GdCo4B4 (space group P42/nmc)
functional: PBE+U
total magnetic moment per atom: 0.80 μB per atom

Sn2CuAu (space group P-3m1)
functional: PET-OMAD-S (machine-learned potential)
elastic stiffness c44: 36.33 GPa

ordered Cd0.5Hg0.5Se0.75Te0.25 (space group Pm)
functional: MACE-MPA-0 (machine-learned potential)
remark: without LO-TO splitting
ω_max(Γ): 156 cm^-1

WTiS3Se (space group P3m1)
functional: DFT-LDA
DOS(EF): 0.339 states/eV per atom

Ga2AlSb3 (space group P3m1), P3m1 order with 33% unlike pairs
functional: r2SCANh
theoretical E_gap: 0.75 eV

Mn4Fe3BaO12 (space group Im-3)
functional: PBE+U
unit-cell edge length a: 7.581 Å

2H-WSSe, sheared by +3% between the [1-100] and [11-20] axes
functional: GFN1-xTB (tight binding)
softest optical mode frequency at q = 0 (negative if unstable): 22.77 cm^-1

CrI3, sheet
functional: DFT (PBE)
electron affinity: 4.53 eV

In (space group Pm-3m)
functional: PET-MAD-S 1.6 (machine-learned potential)
atomic volume: 27.7 Å^3/atom
expt.: In (I4/mmm): volume = 26.02 Å³/atom (diffraction)

2H-GaCuO2 (space group P63/mmc)
functional: GW (G0W0 from PBEsol)
theoretical E_gap: 2.08 eV
expt.: GaCuO2 (delafossite): optical gap = 3.6 eV (direct absorption edge)

AlCuTi2 (space group Cmmm), ε_[100] = +2.4%, uniaxial
functional: DFT (PBE)
atomic volume: 15.5 Å^3/atom

ordered Si0.5Ge0.25Sn0.25 (space group P3m1), ε_[11-20] = +1.5%, uniaxial
functional: DFT-LDA
remark: doubtful: the k-mesh, or the interpolation on it, may be too coarse
mean density of states in a window of roughly ±0.2 eV centred on EF: 0.074 states/eV per atom

CrNb3C2 (space group Cm)
functional: DFT (PBEsol)
mean density of states in a window of roughly ±0.2 eV centred on EF: 0.585 states/eV per atom

LuLa3O6 (space group Pm)
functional: DFT (PBE)
d_min(Lu–first shell): 2.153 Å
d_max from Lu to its first coordination shell: 2.431 Å

Ni3Pd3GeSi2 (space group P-6), biaxial ε∥ = +0.8%, (0001) plane
functional: DFT (PBEsol)
mean density of states in a window of roughly ±0.2 eV centred on EF: 0.243 states/eV per atom
elastic strain energy: 0.780 meV per atom
average in-plane stress (tensile positive): 1.394 GPa

LaNdH6 (space group R-3m)
functional: PET-OMat-S (machine-learned potential)
heat of formation: -0.58 eV per atom

Cd2MgS2Se (space group P3m1)
functional: r2SCAN meta-GGA
remark: doubtful: it includes the strain energy of another functional's geometry
heat of formation: -1.03 eV per atom

VAgS2O8 (space group C2/m)
functional: PBE+U
heat of formation: -1.85 eV per atom

VCu2KSe4 (space group Ama2), biaxial ε∥ = -2%, (100) plane
functional: DFT (PBE)
d_max from Se to its first coordination shell: 2.426 Å
out-of-plane strain ε⊥ for the (100) orientation: 1.521 %

β-Si3N4, P63 before optimization
functional: r2SCAN+D4
remark: doubtful: it includes the strain energy of another functional's geometry
heat of formation: -1.39 eV per atom
expt.: formation enthalpy = -828 kJ/mol (powder, 298.15 K, fluorine combustion calorimetry)

WMoS4 (space group P-6m2), at 1.5 GPa
functional: PBE+D3(BJ)
atomic volume: 16.9 Å^3/atom

ZrHfCN (space group P3m1)
functional: PET-MAD-S 1.6 (machine-learned potential)
atomic volume: 12.3 Å^3/atom

SiO2 (space group P6522), ε_[0001] = +1.5%, uniaxial
functional: DFT (PBEsol)
unit-cell edge length a: 7.295 Å
c: 7.153 Å
density: 1.816 g/cm³
⟨dNN⟩: 1.613 Å
d_min(O–first shell): 1.612 Å
d_max from O to its first coordination shell: 1.614 Å
expt.: unstrained SiO2 (amorphous, fused quartz glass): density = 2.2 g/cm³ (293 K)

CuMgSe2 (space group R3m)
functional: PET-OMat-S (machine-learned potential)
atomic volume: 23.8 Å^3/atom

AlCl2 (space group Pnna)
functional: HSE06@PBE
theoretical Eg (direct): 4.329 eV

CuInRb2Cl6 (space group Fm-3m)
functional: r2SCAN meta-GGA
unit-cell edge length a: 10.09 Å
density: 3.629 g/cm³
⟨dNN⟩: 2.718 Å
d_min(Cu–first shell): 2.500 Å
d_max from Cu to its first coordination shell: 2.500 Å

D019 Al3Y (space group P63/mmc), biaxial ε∥ = -3.6%, (0001) plane
functional: PET-OMAD-S (machine-learned potential)
remark: without LO-TO splitting
ω_max(Γ): 300 cm^-1

ZrWMo2Si4 (space group Pmm2)
functional: PET-OMat-S (machine-learned potential)
modulus of rigidity (Hill average): 63.54 GPa
E_Hill: 169.4 GPa
Hill-averaged Poisson ratio: 0.333
longitudinal wave velocity of the polycrystalline aggregate: 5.793 km s⁻¹
S-wave velocity of the polycrystalline material: 2.897 km s⁻¹
Debye temperature (elastic): 384.9 K

rutile MgF2, biaxial ε∥ = +0.5%, (001) plane
functional: DFT-LDA
elastic strain energy: 0.330 meV per atom
average in-plane stress (tensile positive): 0.982 GPa

AlBN2 (space group P3m1)
functional: PET-OMAD-S (machine-learned potential)
atomic volume: 8.2 Å^3/atom

In4Bi2SeTe8 (space group Cm)
functional: r2SCAN+D3(BJ)
remark: doubtful: the gap is so narrow that the bands may be inverted
effective mass of electrons: 0.19 m_e

MoSeTe (space group P63mc)
functional: PBE+D3(BJ)
remark: without LO-TO splitting
ω_max(Γ): 321 cm^-1